DFT results

[DFT (r2SCAN)] ScNi₅ (F4̄3m): mean atomic volume = 12.2 Å^3/atom [experiment: ScNi5 (P6/mmm): volume 12.34 Å³/atom (diffraction)]
[r²SCAN+U] BiMnO₃ (Cc): Vzz(Bi) = -27.6 ×10²¹ V/m², (Vxx − Vyy)/Vzz at the Bi site = 0.06, Bi quadrupolar coupling magnitude = 282 MHz, max. NQR freq. (Bi) = 47.0 MHz, Vzz(Mn) = 1.40 ×10²¹ V/m², (Vxx − Vyy)/Vzz at the Mn site = 0.67
[r²SCAN+U] CrZrTiO₆ (P4₂nm): electron density-of-states effective mass = 6.2 mₑ, Nc at 300 K = 3.9e+20 cm⁻³, E(next same-spin CB) − E(lowest CB) = 0.00 eV, energy separation to the opposite-spin conduction band minimum = 1.71 eV, effective hole mass = 2.4 mₑ, effective hole mass for density of states calculations = 2.1 mₑ
[DFT (r2SCAN)] LiTiCoH₆ (F4̄3m): Vzz(Li) = 0.00 ×10²¹ V/m², Vzz(Ti) = 0.00 ×10²¹ V/m², Vzz(Co) = 0.00 ×10²¹ V/m², Vzz(H) = 0.80 ×10²¹ V/m², (Vxx − Vyy)/Vzz at the H site = 0.38, H quadrupolar coupling magnitude = 0.055 MHz